Calculated properties

Calculations on Cs3ScF6 (cesium scandium fluoride) [P21/c] with HSE06 yield a calculated band-gap energy of 8.51 eV.

With r²SCAN, we obtain for YCoGa3Ge (yttrium cobalt gallium germanide) [I4mm] a mean atomic volume of 17.2 Å^3/atom.

Experimentally, YMnO3 (hexagonal, P63cm) has a density of 5.14 g/cm³ (single crystal). With r2SCAN+U, we obtain for YMnO3 (yttrium manganese oxide) [R3] a calculated density of 5.51 g cm⁻³.

Calculations on RbMnZrF7 [Cmcm] with r2SCAN+U yield a calculated band-gap energy of 4.80 eV.

Calculations on Li5AsF2 [P4/nmm] with r²SCAN yield a calculated density of 2.68 g cm⁻³ and an atomization energy per atom of 3.48 eV atom⁻¹.

Calculations on TlCu2InSe4 [I-4] with HSE06 yield a calculated direct gap Eg^dir of 0.18 eV.

With r2SCAN+D4, we obtain for SO2F2 [P41212] a formation energy of -1.66 eV atom⁻¹.

With PBE, we obtain for KBr (potassium bromide) [P63/mmc] a magnetic moment per atom of 0.00 μ_B/atom.

With r²SCAN, we obtain for Sc4(SO3)(SO4)5 [P1] a calculated density of 2.51 g cm⁻³, a formation energy with respect to competing phases of 29 meV atom⁻¹ and an atomization energy per atom of 5.23 eV atom⁻¹.

Calculations on CoICl [I212121] with r2SCAN+U+rVV10 yield a largest altermagnetic band splitting of 0.55 eV, an average AM spin splitting of 0.076 eV and an energy gain of the most stable altermagnetic configuration over the lowest non-altermagnetic one of 5.4 meV per magnetic atom.

With r²SCAN, we obtain for Li3AlF6 [R3] a magnetic moment per atom of 0.00 μ_B/atom.

With HSE06, we obtain for CsAuTe (cesium gold telluride) [P63/mmc] a calculated direct gap Eg^dir of 0.08 eV.

With r²SCAN, we obtain for Cs2SF6 [P4mm] a calculated density of 3.75 g cm⁻³, a formation energy with respect to competing phases of 65 meV atom⁻¹ and an atomization energy per atom of 3.30 eV atom⁻¹.

In the lab, B2O3 (P3121) shows a volume of 9.05 Å³/atom (diffraction). In the lab, B2O3 (phase not stated) shows a formation enthalpy of -1263.6 kJ/mol, or -2.6193 eV/atom (298 K). Calculations on B2O3 [Fdd2] (compare: structure) with PBEsol yield a V0 (PBEsol) of 13.07 Å^3/atom and a PBEsol formation energy of -2.396 eV atom⁻¹.

With HSE06, we obtain for KCuMoS4 [I-4] a calculated direct gap Eg^dir of 2.46 eV.

Calculations on LaIn(BO3)2 [R-3c] with r²SCAN yield a mean atomic volume of 12.1 Å^3/atom.